{"formula": "Tl₅Te₃", "sg": "I4/mcm, #140", "experiment": "formation enthalpy -220 kJ/mol (experimental value quoted from earlier work)", "xc": "r2SCAN+rVV10", "formation energy [eV atom⁻¹]": -0.34}
{"formula": "crednerite MnCuO₂", "xc": "r2SCANh", "formation energy [eV atom⁻¹]": -1.54}
{"formula": "GaRh₂", "sg": "Pnma, #62", "xc": "DFT-r2SCAN", "formation energy [eV atom⁻¹]": -0.49}
{"formula": "Ga₃LaBaO₇", "sg": "Cmm2, #35", "xc": "DFT-r2SCAN", "formation energy [eV atom⁻¹]": -2.67}
{"formula": "β-cuprous mercuric iodide", "xc": "DFT-r2SCAN", "formation energy [eV atom⁻¹]": -0.28}
{"formula": "dithorium trisulfide", "sg": "Pnma, #62", "experiment": "formation enthalpy -1083.7 kJ/mol (298 K)", "xc": "DFT-r2SCAN", "formation energy [eV atom⁻¹]": -2.23}
{"formula": "AgBaLi₃", "sg": "P6₃/mmc, #194", "xc": "r2SCAN+rVV10", "formation energy [eV atom⁻¹]": -0.06}
{"formula": "CdPtSi", "sg": "P4/nmm, #129", "xc": "DFT-r2SCAN", "formation energy [eV atom⁻¹]": -0.47}
{"formula": "PtCa₃Sr", "sg": "Cmmm, #65", "xc": "DFT-r2SCAN", "formation energy [eV atom⁻¹]": -0.49}
{"formula": "Sc2Zr3C4", "sg": "C2/m", "xc": "DFT-PBEsol", "formation energy [eV atom⁻¹]": -0.76}
{"formula": "Sr15Cu8CoO24", "sg": "C2", "xc": "r2SCAN+U", "formation energy [eV atom⁻¹]": -2.26}
{"formula": "Y7V8MoO32", "sg": "C2", "xc": "r2SCANh", "formation energy [eV atom⁻¹]": -3.13}
{"formula": "CoFeSi", "sg": "Pnma, #62", "xc": "DFT-r2SCAN", "formation energy [eV atom⁻¹]": -0.26}
{"formula": "RuCoSrO₅", "sg": "C2/c, #15", "xc": "r2SCAN+U", "formation energy [eV atom⁻¹]": -1.66}
{"formula": "Er₃Sb₂Se", "sg": "Immm, #71", "xc": "DFT-r2SCAN", "formation energy [eV atom⁻¹]": -1.56}
{"formula": "NbLuBa₂O₆", "sg": "Fm3̄m, #225", "xc": "DFT-HSE06", "formation energy [eV atom⁻¹]": -3.21}